Computed values

Task: estimate the r2SCAN result for dicobalt boride (space group No. 140).
Answer: magnetic moment per atom 0.9 μ_B/atom
When Co2B (I4/mcm) is measured, the saturation moment per atom is 0.5222 μB (single crystal, easy-axis spontaneous magnetization from Arrott-Belov plots).

Task: estimate the r2SCAN result for the Sc-Pt-Pb compound Sc₂Pt₂Pb (space group No. 127).
Answer: magnetic moment per atom 0.0 μ_B/atom

Task: estimate the r2SCAN result for strontium yttrium silicide (Sr₂YSi₆) (space group No. 141).
Answer: magnetic moment per atom 0.0 μ_B/atom

Q: What does r2SCAN give for SrYbGa4H4 (space group P-3m1)?
A: The magnetic moment per atom is 0.0 μ_B/atom.